Compound & Space group & Case & Functional & Remark & Computed E_gap [eV] & experiment \\
\hline
Al8AsP3Sb4 & R3m, rhombohedral & - & mBJ & - & 1.04 & - \\
Zr2Rh2BiSb & R3m, rhombohedral & - & PBE & - & 1.07 & - \\
Sn3PbSe4 & Pm-3m & - & PBE0 & doubtful: the run may have ended in a false, metastable or unconverged electronic or spin state & 0.00 & - \\
silicon-III(110) surface & - & H-terminated 4.7 Å slab & PBE & - & 2.08 & bulk Si (Ia-3): band gap = 0.03 eV (far-infrared transmission) \\
Pb2STe & R-3m, rhombohedral & - & PW91 & - & 0.47 & - \\
InBi (indium bismuthide) & P4/nmm, tetragonal & (100) slab, 5.0 Å thin film & PW91 & - & 0.00 & - \\
Bi3SbSeTe5 & Cm & - & HSEsol & - & 0.58 & - \\
AlIn2GaAs4 & P-42m, tetragonal & - & HSE06 & - & 1.12 & - \\